the hexagonal perovskite Ba5Ta4O15 (01-11) surface (BaO2 termination above O, from the bulk band edges) was studied in hybrid DFT (HSE06), where its ionization potential equals 6.64 eV.
The (01-12) surface of NaMn(CN)3 [R-3] (ending in N over NaC, from the bulk band edges) was studied in DFT (r2SCAN), where its ionization potential equals 5.45 eV.
the high-temperature Ba3Y(BO3)3 (31-42) surface (Ba (out of Ba3B3O4) termination above O, half a layer of O, half a layer of O, Ba2B3O4 (out of Ba3B3O4) and O, from the bulk band edges) was studied in hybrid DFT (HSE06), where its ionization potential equals 5.74 eV.
Within hybrid DFT (HSE06), the ScAlCO (11-20) surface [P63mc] (ScAlCO termination above ScAlCO, from the bulk band edges) is found to have an ionization potential of 4.56 eV.
the AsSe2 (110) surface [C2/m] (As termination above Se, from the bulk band edges) was studied in hybrid DFT (HSE06), where its ionization potential equals 5.39 eV.
the silver dicyanamide (011) surface [Pnma] (CN2 termination above AgC, from the bulk band edges) was studied in r²SCAN+rVV10, where its ionization potential equals 6.35 eV.
Within hybrid DFT (HSE06), the (100) surface of Ag2ZrTe3 [C2/m] (ending in Ag over Te, from the bulk band edges) is found to have an ionization potential of 4.86 eV.
Within r²SCAN+rVV10, the (111) surface of rock-salt MnTe [Fm-3m] (ending in half a plane of Mn over Te, from the bulk band edges) is found to have an ionization potential of 5.21 eV. When MnTe (P63mc) is measured, the ionisation energy is 5 eV (film, UPS work function plus XPS valence-band maximum).